1. ZnHg7SSe7 (P3m1): DFT-LDA (remark: doubtful: it includes the strain energy of another functional's geometry) E_f -0.25 eV atom⁻¹
2. B2 ZnSc (No. 221): RPA@r2SCAN E_f -0.38 eV atom⁻¹ [measured: formation enthalpy = -0.4301 eV/atom (298 K, high-temperature direct synthesis calorimetry)]
3. Zn3HgSSe3 (No. 156): r²SCAN E_f -0.69 eV atom⁻¹
4. intermetallic Nb2IrCo5 (No. 38): rev-vdW-DF2 E_f -0.29 eV atom⁻¹